Task: estimate the HSE06+D3(BJ) result for ordered Ge₀.₂₅Si₀.₇₅O₂ (P3, trigonal) (+1.6% axial strain along [0001] at fixed cross-section).
Answer: calculated energy gap 6.54 eV

Q: What does DFT-r2SCAN give for ordered ScIn₀.₅Ga₀.₅O₃ (P3̄m1, trigonal) (under biaxial strain of -2% in the (0001) plane)?
A: The calculated energy gap is 3.09 eV.

Q: What does PBE0@PBE give for ordered In₀.₅Al₀.₅N (P3m1, trigonal) (under uniaxial strain of -4.5% in the [0001] direction)?
A: The calculated energy gap is 3.00 eV.
In experiments on In0.5Al0.5N (alloy, wurtzite, P63mc), the optical gap is 2.56 eV (film, sputtered on sapphire, degenerate n-type 10^20-10^21 cm-3, Burstein-Moss shifted).

Task: estimate the optB88-vdW result for LaRhGe₃ (I4mm, tetragonal) (under biaxial strain of -3% in the (110) plane).
Answer: calculated energy gap 0.00 eV
Experimentally, unstrained LaRhGe3 (I4mm) has a band gap of 0 eV (a metal, no gap).

Task: estimate the GW (G₀W₀@PBE) result for SnPtS₄ (P2/m, monoclinic) (under biaxial strain of +2% in the (100) plane).
Answer: calculated energy gap 1.27 eV

Q: What does B3LYP give for TlInS₂-III (under biaxial strain of +2% in the (112̄0) plane)?
A: The calculated energy gap is 1.31 eV.
Measurements on unstrained TlInS2 (C2/c) find a band gap of 2.2 eV (indirect).

Q: What does HSE06@PBE give for In3GaSe2S2 (P3m1) (at 1.5 GPa)?
A: The calculated energy gap is 1.28 eV.

Q: What does revTPSS give for SrPbPI (Pmm2, orthorhombic) (remark: doubtful: the gap is so narrow that the bands may be crossed or inverted)?
A: The calculated energy gap is 0.13 eV.

Q: What does mBJ give for ScInO₃ (R32, rhombohedral) (under 8 GPa)?
A: The calculated energy gap is 5.07 eV.

Task: estimate the DFT (LDA) result for Pb4SSe3 (Imm2).
Answer: calculated energy gap 0.92 eV

Task: estimate the DFT (LDA) result for ordered ReS₀.₅SeTe₀.₅ (P3m1, trigonal).
Answer: calculated energy gap 0.00 eV

Q: What does DFT (LDA) give for CuCo (P3m1, trigonal)?
A: The calculated energy gap is 0.00 eV.

Q: What does HSEsol give for PbCl2-type CaF₂?
A: The calculated energy gap is 9.92 eV.
As measured, CaF2 (Fm-3m) has a band gap of 11.6 eV (band edge from absorption shoulder above the 11.2 eV exciton peak, VUV optical spectroscopy).

Q: What does AM05 give for hawleyite (CdS)?
A: The calculated energy gap is 1.01 eV.
In experiments on it, the band gap is 2.42 eV (sphalerite, 298 K).

Q: What does LAK give for TaWAl10 (P312) (+2.4% uniaxial strain along [11-20])?
A: The calculated energy gap is 0.00 eV.

Task: estimate the DFT-HSE06 result for Sc4Y3N7 (C2/m) (on the lattice of Sc4In3N7).
Answer: calculated energy gap 0.80 eV

Task: estimate the GLLB-SC result for ordered Sn₀.₀₆₂₅Si₀.₄₃₇₅Ge₀.₅ (P4̄m2, tetragonal).
Answer: calculated energy gap 0.57 eV

Task: estimate the PBE+D3(BJ) result for ordered Sn₀.₇₅Ge₀.₂₅O₂ (Immm, orthorhombic) (under uniaxial strain of -1.5% in the [010] direction).
Answer: calculated energy gap 0.70 eV

Task: estimate the HSE06+D3(BJ) result for Bi₂O₂S (I4/mmm, tetragonal).
Answer: calculated energy gap 1.51 eV

Q: What does PBE+D3(BJ) give for Mg₂ZnO₃ (P3̄m1, trigonal)?
A: The calculated energy gap is 3.15 eV.

Q: What does GW (G₀W₀@LDA) give for ordered W₀.₅Mo₀.₅S₂ (P6̄m2, hexagonal) (under biaxial strain of -2.4% in the (0001) plane)?
A: The calculated energy gap is 1.31 eV.
Experiment gives unstrained W0.5Mo0.5S2 (alloy, P63/mmc) a band gap of 1.4 eV (photoluminescence at ambient conditions).

Q: What does HSE06@PBE give for ordered Ba₀.₇₅Sr₀.₂₅MoO₄ (P1, triclinic) (under biaxial strain of +1.5% in the (010) plane)?
A: The calculated energy gap is 5.81 eV.

Q: What does HSE06@PBE give for ZrSi₅N₈ (I4̄, tetragonal) ((001)-plane biaxial strain: +1.5%, cell clamped out of plane)?
A: The calculated energy gap is 4.70 eV.

Task: estimate the DFT-HSE06 result for Cu₂ScAlO₄ (P3̄m1, trigonal).
Answer: calculated energy gap 3.26 eV